At the PBEsol level, CsCl-type FeSi (under an applied pressure of 9 GPa) (remark: without LO-TO splitting) shows a top optical phonon of 359 cm⁻¹. When FeSi (cubic B20, P213) at ambient pressure is measured, the highest zone-centre phonon is 436 cm⁻¹ (Raman scattering).

According to r2SCAN, Gd2AsN in P4/mmm has an energy of formation of -1.34 eV per atom.

At the DD-PBE0 level, orthorhombic Sn2HfSiO8 in Cmm2 shows a computed band gap of 4.36 eV.

At the r2SCAN level, monoclinic SnZn2SeS3 in Cm shows a volume of 23.4 Å³ per atom.

According to r2SCAN, trigonal BaSi2 in P-3m1 (-1.5% biaxial strain in the (11-20) plane) has an electron-phonon coupling constant λ of 0.368 and an electrons' mean free path at 300 K of 8.941 nm.

At the LDA level, trigonal SnTiTe4 in P3m1 (+0.75% (0001) biaxial strain) shows a density of states within about 0.2 eV of the Fermi level of 0.592 states/eV per atom, an energy relative to the unstrained cell of 0.492 meV/atom and a mean in-plane stress, positive in tension of 0.562 GPa.

According to r²SCAN+rVV10, Mo3S4Se2 in Cm has a density of 5.416 g/cm³, a mean distance to the nearest neighbour of 2.389 Å, a lattice constant a of 13.92 Å, a lattice constant b of 3.222 Å, a lattice constant c of 8.568 Å and a β of the conventional cell of 113.7 °.

At the MACE-MPA-0 (machine-learned potential) level, hexagonal RhAu in P-6m2 (keeping the IrRh lattice) (remark: without LO-TO splitting) shows a top optical phonon of 269 cm⁻¹.

At the PET-OMAD-S (machine-learned potential) level, CsCl-type BaTe (-1.5% (001) biaxial strain) shows an energy relative to the unstrained cell of 4.529 meV/atom and a mean in-plane stress, positive in tension of -1.349 GPa.

At the WC level, trigonal Al3GaN2P2 in P3m1 shows a bulk modulus of 117 GPa.

According to MS1, α-Pt2Si (-1.2% (100) biaxial strain) has a volume of 15.0 Å³ per atom. When unstrained Pt2Si (I4/mmm) is measured, the volume is 15.49 Å³/atom (diffraction).

According to r2SCAN, tetragonal Cd2RuZr3 in P4/mmm (keeping the Ti3RuCd2 lattice) has a lowest optical phonon at the zone centre (negative if imaginary) of 81.40 cm⁻¹.

At the rSCAN level, orthorhombic ordered AlP0.25As0.75 in Pmm2 (remark: doubtful) shows a hole mass (harmonic mean over directions) of 0.320 m_e.

At the HISS level, rhombohedral SnCr2MgO6 in R3 (keeping the MnCr2SnO6 lattice) shows a net moment of 0.60 μB per atom.

According to r2SCAN, tetragonal Cd2K3Cl7 in I4/mmm (keeping the Rb3Cd2Cl7 lattice) (remark: without LO-TO splitting) has a top optical phonon of 248 cm⁻¹.

According to DD-r²SCANH, monoclinic SrH2SnO2BrCl in Cm has a computed smallest direct gap of 4.888 eV.